Calculated properties

According to r2SCAN, InCu (space group P6₃/mmc, #194) has a volume of 18.6 Å³ per atom.

According to revPBE0+SOC, ordered GaP₀.₅Sb₀.₅ (space group R3m, #160) ((0001) plane strained biaxially by -1.2%) has a calculated smallest direct gap of 0.718 eV, an energy relative to the unstrained cell of 3.316 meV/atom and a mean in-plane stress, positive in tension of -1.840 GPa.

According to MACE-MPA-0 (machine-learned potential), Rb₂KAu₃Bi₂ (space group R-3m, #166) has a volume of 34.9 Å³ per atom.

According to HISS+SOC, Ca₂PtAuP₂ (space group P-6m2, #187) has a density of states within about 0.2 eV of the Fermi level of 0.158 states/eV per atom.

According to HSE06, Cs₂RbBr₃ (space group P-3m1, #164) has a formation energy of -1.95 eV per atom.

According to PET-MAD-S 1.6 (machine-learned potential), Zn₂GeSiN₄ (space group I-4, #82) ((001) plane strained biaxially by -3%) has a volume of 10.4 Å³ per atom.

According to PET-OMat-S (machine-learned potential), Sr₃S₂Se (space group P-3m1, #164) has a lowest optical phonon at the zone centre (negative if imaginary) of 79.00 cm⁻¹.

At the r2SCAN level, AuNbF₆ (space group Fm-3m, #225) shows a calculated band gap of 2.39 eV.

At the r2SCAN level, Ta₃Ir₂In₃ (space group P-62m, #189) shows a density of states within about 0.2 eV of the Fermi level of 0.526 states/eV per atom.

At the HSE06 level, ordered Sn₀.₁Ge₀.₃Si₀.₆ (space group Imm2, #44) ((100) plane strained biaxially by +3%) shows a calculated band gap of 0.43 eV.

At the HISS+SOC level, Nb₅MoSn₂ (space group P-4m2, #115) shows a calculated band gap of 0.00 eV.

At the PBEsol level, Au₂Sc₂SeS₃ (space group Cm, #8) shows a transverse speed of sound in a polycrystal of 1.241 km/s and an elastic Debye temperature of 144.6 K.

According to PBEsol, VPt₂Al (space group Fm-3m, #225) (remark: doubtful: the cell is unstable against strain in DFT) has an elastic constant C11 of 152.0 GPa, an elastic constant C12 of 239.7 GPa and an elastic constant C44 of 64.45 GPa.

According to optB86b-vdW, VWSe₂Te₂ (space group P3m1, #156) has a density of states within about 0.2 eV of the Fermi level of 0.221 states/eV per atom, a spin polarisation near the Fermi level of -51.12 % and a largest spin moment on one atom of 0.839 μB.

According to SevenNet-l3i5 (machine-learned potential), LuScCu₂O₂Te₂ (space group P4mm, #99) has a formation energy of -1.77 eV per atom.

According to r²SCAN+rVV10+SOC, Na3In2GaO6 (space group P-31m) (-2% uniaxial strain along [0001]) has an energy relative to the unstrained cell of 3.487 meV/atom and a uniaxial stress, positive in tension of -4.803 GPa.

At the LDA (VWN) level, Ca4N2HI (space group R-3m) shows a calculated smallest direct gap of 2.227 eV.

At the r2SCAN level, Cd2Hg2ZnS5 (space group R3m) (+1.5% biaxial strain in the (0001) plane, other dimensions held) shows a calculated smallest direct gap of 0.554 eV.

At the PBEsol+U level, NdCoSi₃ (space group I4mm, #107) shows a volume of 15.8 Å³ per atom.

At the SevenNet-0 (machine-learned potential) level, V₄InC₂Sb (space group P-6m2, #187) shows a lowest optical phonon at the zone centre (negative if imaginary) of 57.80 cm⁻¹.

According to rVV10, Sb₂S₂Se (space group R-3m, #166) ((0001) plane strained biaxially by -0.75%) (remark: without LO-TO splitting) has a highest zone-center phonon of 263 cm⁻¹.

At the HSE06 level, Ta2Mo3 (space group I4/mmm) shows a density of states within about 0.2 eV of the Fermi level of 0.439 states/eV per atom.

According to HSE06, B2 cobalt monoaluminide (space group Pm-3m, #221) ((111) plane strained biaxially by +2%) (remark: without LO-TO splitting) has a highest zone-center phonon of 349 cm⁻¹.

At the SOGGA11-X level, alpha-quartz SiO2 (space group P3221) (+1.5% uniaxial strain along [0001]) shows a calculated smallest direct gap of 9.892 eV. In the lab, unstrained SiO2 (P42/mnm) shows an optical gap of 8.75 eV (single crystal, 290 K, optical absorption threshold).